Q: What does r²SCAN-L give for NaCl-type strontium selenide?
A: The formation energy is -2.28 eV per atom.
Experimentally, SrSe (Fm-3m) has a formation enthalpy of -385.8 kJ/mol (298 K).

Q: What does optB86b-vdW give for CsGeI$_{3}$ (cesium germanium triiodide) in #160?
A: The formation energy is -0.87 eV per atom.

Q: What does r²SCAN+D3 give for YbAl$_{2}$ (ytterbium dialuminide) in #227?
A: The formation energy is -0.50 eV per atom.

Task: estimate the vdW-DF3-opt2 result for GdCd4O(BO3)3 in Cm.
Answer: formation energy -2.16 eV per atom

Task: estimate the RPBE result for L12 trinickel silicide.
Answer: formation energy -0.43 eV per atom
Measurements on it find a formation enthalpy of -149 kJ/mol (298 K).

Task: estimate the r²SCAN0 result for olivine-type Cd2GeO4 in Pnma.
Answer: formation energy -1.58 eV per atom

Q: What does MACE-MPA-0 (a learned potential that was trained on PBE), at its own relaxed structure and not DFT's give for ScCu$_{2}$ in #139?
A: The formation energy is -0.25 eV per atom.

Q: What does HSE06+D3 give for Cr$_{2}$N (dichromium nitride) in #162?
A: The formation energy is -0.34 eV per atom.
In the lab, it shows a formation enthalpy of -126 kJ/mol (298 K).

Q: What does r²SCAN-L give for perovskite barium zirconium sulfide in #62?
A: The formation energy is -2.08 eV per atom.

Q: What does HSEsol give for GdRh2Si2 in I4/mmm?
A: The formation energy is -1.34 eV per atom.

Q: What does r²SCAN+D3 give for orthorhombic iron diselenide?
A: The formation energy is -0.35 eV per atom.
In the lab, it shows a formation enthalpy of -108.7 kJ/mol, or -0.3755 eV/atom (powder, 298.15 K, assessed thermochemical data).

Task: estimate the r²SCAN, corrected for spin-orbit coupling result for InI (indium(I) iodide) in #63.
Answer: formation energy -0.53 eV per atom
When it is measured, the formation enthalpy is -116 kJ/mol (orthorhombic).

Q: What does HSEsol give for TaNi3 in P21/m?
A: The formation energy is -0.35 eV per atom.

Q: What does PBEsol give for NdTe$_{2}$ (neodymium ditelluride) in #129?
A: The formation energy is -1.29 eV per atom.

Task: estimate the vdW-DF2 result for NaAlGe in P4/nmm.
Answer: formation energy -0.26 eV per atom

Q: What does r²SCANh give for Ruddlesden-Popper Ba$_{2}$ZrS$_{4}$?
A: The formation energy is -2.27 eV per atom.